formula	space group	system	theory	remark	result	lab value
GeSi2N4	#122	neutral oxygen interstitial (O_i), 28-atom supercell	PBEsol	-	theoretical largest energy gap near the Fermi level 2.667 eV; theoretical energy gap between occupied and unoccupied states 2.667 eV	-
diamond cubic Si	Fd-3m	(111) surface, 9.4 Å film, hydrogen-capped	r2SCAN	-	theoretical band-gap energy 1.3 eV	bulk Si (diamond structure, Fd-3m): band gap = 1.1 eV (0 K)
Sr3BaS6	#44	-	rSCAN	doubtful: it includes the strain energy of another functional's geometry	mixing energy relative to Ba2S3 and Sr2S3 in the I41md structure 15.76 meV/atom	-
TaZrSiGe	#47	-	PBE	-	V/N 18 Å^3/atom	-
(10-10) hcp zinc surface	#194	9.1 Å thick layer	PBE	-	density of states within about 0.4 eV of the Fermi energy 0.319 states/eV per atom	-
In2Fe9GeC3	#164	-	MACE-MPA-0 (machine-learned potential)	-	V/N 11 Å^3/atom	-
GaAl2Sb3	Imm2	(100) surface, 8.7 Å film	LAK	-	E_vac − E_VBM 4.9 eV	-
(010) Al4TaTi surface	#38	3.9 Å thick layer	PBE	doubtful: it includes the strain energy of another functional's geometry	E_surf 1.8 J/m^2	-
Al3InMg2O8	#8	-	PBE	-	heat of formation -2.6 eV atom⁻¹	-
(110) gallium(III) phosphide surface	-	5.8 Å thick layer	PBEsol	-	E_vac − E_VBM 5.4 eV	ionisation energy = 6.01 eV ((110) face)
NbW2Si6	C2/m	(001) surface, 9.0 Å film	PBE	-	E_surf 2.5 J/m^2	-
GeSiCSn	P3m1	neutral Si vacancy (next to 1 C), 32-atom cell, from the pure elements	PBE	doubtful: it includes the strain energy of another functional's geometry	E_f 2.6 eV	-